Co2Si (Pnma) by DFT (PBE) -> mean atomic volume 10.6 Å3/atom; vs lab value: volume 10.89 Å³/atom (diffraction)
HfSe2Si2Zr (P4/nmm, No. 129) by r2SCAN meta-GGA -> mean atomic volume 18.6 Å3/atom
2H-tungsten ditelluride (P6_3/mmc, No. 194) by r2SCAN+rVV10 -> mean atomic volume 26.5 Å3/atom
Ba3Sn5 (Cmcm, No. 63) by r2SCAN meta-GGA -> mean atomic volume 35.6 Å3/atom; vs lab value: volume 34.51 Å³/atom (diffraction)
ordered Sr0.75Ca0.25O (Pm-3m, No. 221) by r2SCAN+rVV10 -> mean atomic volume 16.2 Å3/atom
LiBaLaWO6 (R3) by r2SCAN meta-GGA -> mean atomic volume 13.0 Å3/atom
I5Mn2Rb (C2, No. 5) by r2SCAN meta-GGA -> mean atomic volume 44.0 Å3/atom
Na2CdO2 (Pbcn) by DFT (PBE) -> mean atomic volume 15.3 Å3/atom